Computed values

[r2SCAN meta-GGA] BaCu2S2 (I4/mmm), +1.5% strain applied along the [110] axis (remark: doubtful: the differences between the cells may be largely numerical noise or rounding; without LO-TO splitting): highest zone-center phonon = 296 cm⁻¹
[HSE06 hybrid DFT] chalcopyrite CuGaTe2 (I-42d), -1.5% uniaxial strain along [100]: computed smallest direct gap = 1.330 eV, hole mass (harmonic mean over directions) = 0.204 m_e, energy relative to the unstrained cell = 0.918 meV/atom, uniaxial stress, positive in tension = -0.703 GPa; vs lab value: CuGaTe2 (I-42d): hole mass = 0.65 m_e (powder, doped, 300 K, density-of-states mass from measured Seebeck and Hall data); unstrained CuGaTe2 (chalcopyrite, I-42d): band gap = 1.24 eV (direct)
[PET-OMat-S (machine-learned potential)] CoMnSnZr (F-43m): volume = 15.4 Å³ per atom
[BEEF-vdW] A15 AuNb3, -2.4% isotropic strain within the (001) plane: volume = 17.5 Å³ per atom; vs lab value: unstrained AuNb3 (Pm-3n): volume = 17.73 Å³/atom (diffraction)
[rev-vdW-DF2] Mn2Se6Ti (P-3m1), in the TiMn2S6 lattice: density of states within about 0.2 eV of the Fermi level = 0.527 states/eV per atom, spin polarisation near the Fermi level = -30.08 %, largest spin moment on one atom = 2.453 μB, magnetocrystalline anisotropy (positive for an easy axis) = 0.038 meV/atom, magnetocrystalline anisotropy per volume (positive for an easy axis) = 0.344 MJ/m³, orbital moment of the most magnetic element = 0.026 μB
[DFT (PBEsol)] CCrFe2Sn (P4/mmm): lattice constant a = 3.835 Å, lattice constant c = 3.872 Å, density = 8.587 g/cm³, mean distance to the nearest neighbour = 2.080 Å, shortest distance from Cr to its first shell of neighbours = 1.936 Å, longest distance from Cr to its first shell of neighbours = 1.936 Å
[r2SCAN+D3(BJ)-ATM] C6H6N4O2 (P-1): volume = 9.1 Å³ per atom; vs lab value: volume = 9.31 Å³/atom (153 K, diffraction)
[HSE06 hybrid DFT] Cr3NbZr2N6 (P3m1), on the lattice of Cr3NbTi2N6: magnetic moment = 0.59 μB per atom
[PET-MAD-S 1.6 (machine-learned potential)] NbZn2Sn (P4/mmm): bulk modulus = 105 GPa
[PBEsol+U] HO2SrV (P4/mmm): magnetic moment = 0.00 μB per atom
[r2SCAN meta-GGA] Bi2CaHfO6 (P-6m2): volume = 15.7 Å³ per atom
[HSE06@PBE] SSeZn2 (R3m), pressure: 3 GPa: computed smallest direct gap = 2.690 eV
[DFT (PBEsol)] Hf2RhV3 (R-3m), +1% isotropic strain within the (0001) plane: volume = 15.9 Å³ per atom
[DFT (PBEsol)] BiGaPt2Zr2 (I-42d): elastic Debye temperature = 273.8 K
[HSE06 hybrid DFT] BaO6Sr2Zn3 (C2): formation energy = -2.13 eV per atom
[r2SCAN meta-GGA] In4SbTe3S (Cm): density = 6.252 g/cm³, mean distance to the nearest neighbour = 2.818 Å, lattice constant a = 13.99 Å, lattice constant b = 4.174 Å, lattice constant c = 10.33 Å, β of the conventional cell = 118.7 °
[GW (G0W0@HSE06)] Ag2HfRb2Se4 (C222), in the Rb2Ag2HfS4 lattice: computed smallest direct gap = 3.437 eV
[rev-vdW-DF2] rock-salt SrO (Fm-3m): bulk modulus = 91 GPa; vs lab value: bulk modulus = 91.21 GPa (rock salt, single crystal, 298 K, adiabatic, ultrasonic pulse)
[PBEsol+DMFT] 1T-VTe2 (P-3m1), -1.5% biaxial strain in the (0001) plane: computed band gap = 0.00 eV
[PBEsol+DMFT] Al2La3O9Ti (P-3m1), -3% isotropic strain within the (11-20) plane: largest lasting moment of a d shell in the paramagnet = 0.828 μB, largest instantaneous moment of a d shell = 1.359 μB
[r2SCAN+D3(BJ)] C4H5N3Se (P-1), pressure: 4.5 GPa (remark: doubtful; without LO-TO splitting): highest zone-center phonon = 3255 cm⁻¹
[DFT-LDA] C7H5NO5 (P-1) (remark: doubtful: it includes the strain energy of another functional's geometry): formation energy = -0.56 eV per atom
[LAK] HfS6Zr2 (P-31m), in the HfTi2S6 lattice: computed smallest direct gap = 1.774 eV
[DFT-LDA] AgAl5CuIr (P3m1): density of states within about 0.2 eV of the Fermi level = 0.344 states/eV per atom